Zr2Ru (P-3m1)
functional: PET-MAD-S 1.6 (machine-learned potential)
average volume per atom: 18.9 Å^3/atom

SrY₂P (R-3m, #166)
functional: TPSS
average volume per atom: 33.4 Å^3/atom

MgCdZnSe₃ (Imm2, #44)
functional: HSE
average volume per atom: 26.1 Å^3/atom

RuWCN (Pmn2₁, #31)
functional: r²SCAN
average volume per atom: 10.3 Å^3/atom

SiO2 (C2221)
functional: DFT-LDA
average volume per atom: 14.6 Å^3/atom
experimental value: volume 15.08 Å³/atom (diffraction)

NiCuAl (Cmcm, #63), (010) biaxial strain, ε = +1.2%
functional: vdW-DF3-opt1
average volume per atom: 11.8 Å^3/atom

TaW2B6 (R-3m)
functional: HSE
average volume per atom: 8.8 Å^3/atom

GaAl₂As₃ (Immm, #71)
functional: DFT-LDA
average volume per atom: 18.0 Å^3/atom

RbLaS₂ (P-3m1, #164)
functional: PET-OMAD-S (machine-learned potential)
average volume per atom: 30.1 Å^3/atom
experimental value: RbLaS2 (R-3m): volume 30.54 Å³/atom (293 K, diffraction)

BiVO₄ (C2/m, #12)
functional: SevenNet-l3i5 (machine-learned potential)
average volume per atom: 17.0 Å^3/atom
experimental value: BiVO4 (Pbcn): volume 13.44 Å³/atom (diffraction)

PdSn2 (Fm-3m)
functional: MACE-MPA-0 (machine-learned potential)
average volume per atom: 23.8 Å^3/atom
experimental value: PdSn2 (I41/acd): volume 21.37 Å³/atom (diffraction)

AgMnAlTe₃ (Cm, #8)
functional: r²SCAN
remark: not the ground state
average volume per atom: 31.1 Å^3/atom